Calculated properties

## trigonal Nb₂Ti₃C₃N₂ (P-3m1)
r2SCAN results
volume per atom: 10.3 Å3/atom

## orthorhombic Zn₃Pt₃TiHf₂ (Pnma)
r2SCAN results
volume per atom: 16.7 Å3/atom

## monoclinic Tm₅As₂S₄ (P2/m)
r2SCAN results
volume per atom: 23.1 Å3/atom

## ScTi(BO3)2 (P21/c)
HSE06 results
volume per atom: 9.7 Å3/atom

## tetragonal Be₂Co₄GeSi (P4/mmm)
r2SCAN results
volume per atom: 9.8 Å3/atom

## ZnBe3Te4 (Pmn21)
r2SCAN results
volume per atom: 24.0 Å3/atom

## HfSn3O8 (P2/m)
r2SCAN results
volume per atom: 12.2 Å3/atom

## tetragonal Ga₂ZnGeAs₄ (I-42m)
HSE06+D3 results
volume per atom: 21.9 Å3/atom

## tetragonal Ru₃HfDy₂ (P4/mmm)
PBEsol results
volume per atom: 17.9 Å3/atom

## tetragonal PbCs₂Si (P-42c)
r2SCAN results
volume per atom: 45.5 Å3/atom

## rhombohedral LaSr₂N₂ (R-3m)
vdW-DF-cx results
volume per atom: 24.3 Å3/atom

## rhombohedral InScO (R-3m)
r2SCAN results
volume per atom: 17.6 Å3/atom

## orthorhombic Sn₂MgO₃ (Pnma)
r2SCAN results
volume per atom: 15.7 Å3/atom

## Ba4CaTiNb2O12 (R-3m)
r2SCAN results
volume per atom: 14.2 Å3/atom

## orthorhombic Cu₂Si₃B₂S₁₀ (C222)
r2SCAN results
volume per atom: 17.6 Å3/atom

## trigonal Co₄MnTa (P3m1)
r2SCAN results
volume per atom: 12.4 Å3/atom

## trigonal Al₃Y₃La₃LiTe₂Se₁₂ (P3)
r²SCAN+rVV10 results
volume per atom: 25.7 Å3/atom

## AlF3 (Im-3)
r2SCAN results
volume per atom: 11.0 Å3/atom
experiment: AlF3 (R-3c): volume = 10.92 Å³/atom (diffraction)

## PbGeTe2 (R3m)
r2SCAN results
volume per atom: 31.3 Å3/atom

## Ba4ZrAs4 (P21/c)
r2SCAN results
volume per atom: 36.8 Å3/atom

## orthorhombic BPH₄ (Amm2)
r²SCAN+rVV10 results
volume per atom: 10.0 Å3/atom

## Mn3Co3Sb4Te2 (P-3m1)
r2SCAN results
volume per atom: 20.4 Å3/atom

## triclinic BeB₂CN₄ (P1)
rev-vdW-DF2 results
volume per atom: 8.9 Å3/atom

## orthorhombic GaInSe₂S (Cmc2₁)
rev-vdW-DF2 results
volume per atom: 24.8 Å3/atom